Simulation summary

PW91 gives HfSi<sub>4</sub>TaZr<sub>2</sub> [Pmm2, orthorhombic] a density of states within about 0.2 eV of the Fermi level of 0.474 states/eV per atom.

PET-OMat-S (machine-learned potential) predicts that Cu3Au-type Ir<sub>3</sub>Sc has a lowest optical phonon at the zone centre (negative if imaginary) of 114.3 cm⁻¹.

Experiment gives unstrained C (diamond, Fd-3m) a static permittivity of 5.68. r2SCAN predicts that C [Fd-3m] (-1% biaxial strain in the (001) plane) has a static dielectric constant of 5.8.

PBE predicts that Al<sub>7</sub>Co<sub>2</sub>Cu<sub>4</sub>Ni<sub>2</sub> [P3m1, trigonal] (-2.4% biaxial strain parallel to (0001)) has a strain normal to the (0001) plane of 1.312 %.

PBE predicts that PtNiGeSi [Pm] has a lattice constant a of 5.489 Å, a lattice constant b of 3.533 Å, a lattice constant c of 6.006 Å, a density of 10.11 g/cm³, a mean distance to the nearest neighbour of 2.377 Å and a β of the conventional cell of 90.14 °.

rev-vdW-DF2 predicts that CrMoS<sub>2</sub>Se<sub>2</sub> [P3m1, trigonal] (+1.2% biaxial strain parallel to (0001)) has a strain normal to the (0001) plane of -1.335 %.

PBE gives GeHf<sub>2</sub>O<sub>8</sub>Zr [Pmm2, orthorhombic] a formation energy of -2.89 eV/atom.

PET-OMat-S (machine-learned potential) predicts that ordered MnSe<sub>0.5</sub>Te<sub>0.5</sub> [P2/m, monoclinic] (-3% uniaxial deformation along [001]) has a volume of 21.9 Å³/atom.

PBE predicts that AlIn<sub>2</sub>N<sub>4</sub>Y [P3m1, trigonal] (biaxially strained by +2.25% in the (0001) plane, cell otherwise fixed) has a mean distance to the nearest neighbour of 2.113 Å, a shortest distance from In to its first shell of neighbours of 2.197 Å and a longest distance from In to its first shell of neighbours of 2.239 Å.

When KTa0.5Nb0.5O3 (alloy) is measured, the band gap is 3.6 eV. PBE predicts that ordered KTa<sub>0.5</sub>Nb<sub>0.5</sub>O<sub>3</sub> [Pmm2, orthorhombic] has a computed band gap of 1.81 eV.

PBEsol gives OSc<sub>2</sub>SeTe [P1, triclinic] a volume of 19.4 Å³/atom.

In the lab, unstrained HfO2 (monoclinic, P21/c) shows a smallest direct gap of 5.61 eV (powder, 300 K, diffuse reflectance). PBE predicts that HfO2 [P42/nmc] (+3% biaxial strain in the (110) plane) has a computed smallest direct gap of 4.548 eV.

Tersoff (force field) gives ordered Ge<sub>0.25</sub>Si<sub>0.75</sub> [P3m1, trigonal] (-1% biaxial strain parallel to (10-10)) a lowest optical phonon at the zone centre (negative if imaginary) of 141.6 cm⁻¹.

PBEsol gives gamma-MoC [P-6m2] (remark: without LO-TO splitting) a highest zone-center phonon frequency of 609 cm-1.

In the lab, unstrained InN (phase not stated) shows a band gap of 0.7 eV (approximate, revised value). PBE predicts that rocksalt InN [Fm-3m, cubic] (lattice fixed to that of ScN) has a computed band gap of 0.72 eV.

As measured, CdGa2Se4 (I-4) has a smallest direct gap of 2.32 eV (thiogallate, 300 K, allowed transition, optical). HSE06@PBE predicts that defect chalcopyrite CdGa<sub>2</sub>Se<sub>4</sub> has a computed smallest direct gap of 2.106 eV.